According to PBE+U, Sr2Co3O5 (C2/m) has a volume of 14.0 Å³/atom.
At the DFT (PBEsol) level, α-Ga₂O₃ (R3̄c, rhombohedral) (remark: without LO-TO splitting) shows a top optical phonon of 669 cm-1. In experiments on Ga2O3 (corundum, R-3c), the highest zone-centre phonon is 686.7 cm⁻¹ (film, Raman scattering).
At the PBE+D3(BJ) level, 1T-HfSe2 (P-3m1) (-4.5% biaxial strain in the (0001) plane) (remark: without LO-TO splitting) shows a top optical phonon of 237 cm-1.
According to optB86b-vdW, ordered Ta₀.₅Nb₀.₅P (R3̄m, rhombohedral) has a density of states within about 0.2 eV of the Fermi level of 0.748 states/eV per atom.
According to DFT-LDA, NbAlPb₂O₆ (Pmm2, orthorhombic) ((001)-plane biaxial strain: -0.75%) has a volume of 11.8 Å³/atom.
According to PBE+U, FeLi₂Na₄O₄ (P4₂/nmc, tetragonal) has an energy of formation of -1.63 eV/atom.
According to DFT (PBEsol), polar orthorhombic ZrO₂ ((001)-plane biaxial strain: -0.5%) has a static permittivity of 25.4. In experiments on ZrO2 (phase not stated), the static permittivity is 25 (gate dielectric).
According to WC, NiCrSe₂ (P3̄m1, trigonal) (+1.6% [11̄00] uniaxial strain) has a density of states within about 0.2 eV of the Fermi level of 0.614 states/eV per atom, a spin polarisation near the Fermi level of 53.75 % and a largest spin moment on one atom of 2.827 μB.
At the PET-OMAD-S (machine-learned potential) level, GeSi₅ (Cm, monoclinic) (under biaxial strain of +2.4% in the (001) plane, other dimensions fixed) shows an energy relative to the unstrained cell of 14.75 meV/atom and a mean in-plane stress, positive in tension of 4.233 GPa.
At the PET-MAD-S 1.6 (machine-learned potential) level, ZrZnTl₂S₄ (C2/m, monoclinic) shows a volume of 23.3 Å³/atom.
According to DFT (PBEsol), ordered PbZr₀.₅Ti₀.₅O₃ (P4/mmm, tetragonal) has an energy of formation of -2.43 eV/atom.
According to vdW-DF-cx, ordered In₀.₇₅Ga₀.₂₅N (P3m1, trigonal) ((101̄0)-plane biaxial strain: +3.6%) has an energy relative to the unstrained cell of 25.61 meV/atom and a mean in-plane stress, positive in tension of 7.502 GPa.
At the PET-OMat-S+D3(BJ) (machine-learned potential) level, Co₂MoTiSi₂ (Pmc2₁, orthorhombic) (at 8 GPa) shows a volume of 11.9 Å³/atom.
At the DFT (PBEsol) level, Y2Sc2InGa2N7 (Imm2) (+2% biaxial strain in the (010) plane) shows a hole mass (harmonic mean over directions) of 0.473 m_e, an energy relative to the unstrained cell of 10.62 meV/atom and a mean in-plane stress, positive in tension of 6.833 GPa.
According to PBE+U, CrWCa₂O₆ (P2₁/c, monoclinic) has a volume of 11.9 Å³/atom.
According to DFT-LDA, NiCl₂ (R3̄m, rhombohedral) (with the lattice vectors of NiBr₂) (remark: without LO-TO splitting) has a top optical phonon of 255 cm-1.
At the DFT-LDA level, InTi₂C (P6₃/mmc, hexagonal) shows a volume of 14.3 Å³/atom.
At the MS2 level, L12 Ir₃Ta shows a volume of 14.6 Å³/atom. Experiment gives it a volume of 14.70 Å³/atom (diffraction).
At the PET-OMat-S (machine-learned potential) level, BiSb (R3m, rhombohedral) ((112̄0)-plane biaxial strain: +1.5%) shows a volume of 35.0 Å³/atom.
At the DFT (PBE) level, BaPb2Sn3O9 (P4/mmm) (+2% biaxial strain in the (001) plane) shows a volume of 14.7 Å³/atom.
At the vdW-DF-cx level, spinel Cr₂FeS₄ (at 2 GPa) shows a density of states within about 0.4 eV of the Fermi level of 0.493 states/eV per atom, a spin polarisation near the Fermi level of 84.81 % and a largest spin moment on one atom of 2.999 μB. Experimentally, Cr2FeS4 (Fd-3m) has an ordered moment of 3.69 μB (for Fe, at 4 K, by neutron diffraction, on a powder).
According to DFT-LDA, TiBi₂PbO₆ (R3, rhombohedral) (remark: doubtful: it includes the strain energy of another functional's geometry) has an energy of formation of -1.95 eV/atom.
At the PBE+D3(BJ) level, Na₂SeO₄ (Fddd, orthorhombic) (+1.6% [001] uniaxial strain) shows a volume of 14.3 Å³/atom. When unstrained Na2SeO4 (Fddd) is measured, the volume is 13.94 Å³/atom (diffraction).
At the DFT (PBEsol) level, Al2GaP3 (Cc) shows a lattice constant a of 6.688 Å, a lattice constant b of 11.58 Å, a lattice constant c of 6.688 Å, a density of 2.946 g/cm³, a mean distance to the nearest neighbour of 2.362 Å and a β of the conventional cell of 109.5 °.
According to HSE06 hybrid DFT, ordered CaSn₀.₅Ge₀.₅F₄ (P4mm, tetragonal) (at 3 GPa) has a calculated smallest direct gap of 4.616 eV.
According to DFT (PBE), hcp Co (P6₃/mmc, hexagonal) (under biaxial strain of -4.5% in the (0001) plane, other dimensions fixed) has a mean distance to the nearest neighbour of 2.376 Å, a shortest distance from Co to its first shell of neighbours of 2.376 Å and a longest distance from Co to its first shell of neighbours of 2.435 Å.
At the PET-OMat-S (machine-learned potential) level, GaMn₂P₃ (P6̄m2, hexagonal) (at 9 GPa) shows a volume of 13.2 Å³/atom.
At the r2SCAN meta-GGA level, Ni₅MgO₈ (F4̄3m, cubic) shows a net moment of 0.14 μB/atom.
According to Stillinger-Weber (force field), Hg7S6Se (R3m) has a bulk modulus of 66 GPa.
According to WC, Zr₅Ge₃ (P6₃/mcm, hexagonal) (+2% [0001] uniaxial strain) has a density of states within about 0.4 eV of the Fermi level of 0.548 states/eV per atom.
According to HSE06@PBE, ordered MgS₀.₅Te₀.₅ (R3m, rhombohedral) has a calculated band gap of 2.23 eV.
At the DFT (PBEsol) level, VZrSe₄ (Pc, monoclinic) shows a density of states within about 0.4 eV of the Fermi level of 0.371 states/eV per atom, a spin polarisation near the Fermi level of 71.45 % and a largest spin moment on one atom of 1.135 μB.